DFT results

formula	symmetry	system	theory	remark	result	experiment
triclinic ScInAl2N4	P1, #1	P1 order with 67% unlike pairs	PET-MAD-S 1.6 (machine-learned potential)	-	shear modulus (Hill average) 78.77 GPa; Young's modulus (Hill average) 203.7 GPa; highest zone-centre vibration of the computed cell 750.6 cm⁻¹; energy relative to the Pm order -4.793 meV/atom	-
trigonal GaAl2PAs2	P3m1, #156	+2% biaxial strain in the (0001) plane, other dimensions held	PBEsol	doubtful	static permittivity 13.0	-
tetragonal NaSnFBr2	P4/mmm, #123	-	LDA	-	calculated band gap 0.36 eV	-
K2NiF4-type La2NiO4	-	-	PBEsol	-	volume 13.8 Å³ per atom	volume 13.52 Å³/atom (diffraction)
trigonal Ga5Al3As8	P3m1, #156	P3m1 order with 25% unlike pairs	PBE	-	volume 23.7 Å³ per atom	-
rhombohedral CdZnSe2	R3m, #160	-	PW91	-	volume 26.8 Å³ per atom	-
trigonal Zn2SeTe	P3m1, #156	at 6 GPa	PBEsol	-	calculated smallest direct gap 0.625 eV	ZnSe0.5Te0.5 (alloy, F-43m) at ambient pressure: band gap 2.3 eV
cubic perovskite barium titanium oxide	-	+2% biaxial strain in the (001) plane	PBE	doubtful	hole mass (harmonic mean over directions) 1.218 m_e	-
CuSnO2	-	two-dimensional (2D) nanosheet, +1.5% biaxial strain in its plane	PBE	-	energy relative to the unstrained cell 4.612 meV/atom	-
antifluorite disodium selenide	-	-2% uniaxial strain along [001]	MS2	-	energy relative to the unstrained cell 1.393 meV/atom; uniaxial stress, positive in tension -0.813 GPa	-
monoclinic Sr6FeIr2O12	C2/m, #12	-	PBE+U	-	largest spin moment on one atom 4.240 μB	-
monoclinic Ge2SiN4	Cc, #9	-	PBE+D3(BJ)	-	mean electron mass 0.29 electron masses	-
monoclinic MgSnZn2O4	C2/m, #12	at 8 GPa	PBE+D3(BJ)	-	volume 11.0 Å³ per atom	-
monoclinic HfZrS4	P21/m, #11	-	PBEsol	-	calculated band gap 0.87 eV	-
cubic Na4H3F	Pm-3m, #221	-0.5% uniaxial strain along [110]	PET-OMat-S (machine-learned potential)	-	volume 13.7 Å³ per atom	-
orthorhombic InSbSe3	Immm, #71	-	MACE-MPA-0 (machine-learned potential)	without LO-TO splitting	top optical phonon 153 cm⁻¹	-
trigonal CdZn3S4	P3m1, #156	-	SevenNet-0 (machine-learned potential)	-	volume 21.6 Å³ per atom	-
tetragonal MnCo4Ni3	P-4m2, #115	-1% uniaxial strain along [001]	MEAM (force field)	-	volume 11.1 Å³ per atom	-
rhombohedral aluminium phosphide	R-3m, #166	at 12 GPa	PBEsol	-	calculated smallest direct gap 0.502 eV	AlP (cubic, F-43m) at ambient pressure: smallest direct gap 3.6 eV (4.2 K, at Γ point)
monoclinic Ge5Se4Te	C2/m, #12	at 0.5 GPa	r2SCAN	-	lattice constant a 13.29 Å; lattice constant b 4.018 Å; lattice constant c 9.836 Å; density 5.853 g/cm³; mean distance to the nearest neighbour 2.769 Å	-
LaAl2	Fd-3m	on the lattice of EuAl2	r2SCAN	-	density of states within about 0.2 eV of the Fermi level 0.550 states/eV per atom	-
CrFeAs2	Pmc21	-	SCAN	doubtful	density of states within about 0.2 eV of the Fermi level 0.331 states/eV per atom; spin polarisation near the Fermi level 5.25 %	-
monoclinic SiSn	C2/c, #15	-	PBE	-	mean distance from the Sn site to its 4 nearest neighbours 2.736 Å	-
tetragonal magnesium dichloride	P42/mnm, #136	-2% biaxial strain in the (001) plane	SCAN	-	hole mass (harmonic mean over directions) 1.401 m_e; energy relative to the unstrained cell 4.644 meV/atom; mean in-plane stress, positive in tension -1.688 GPa	-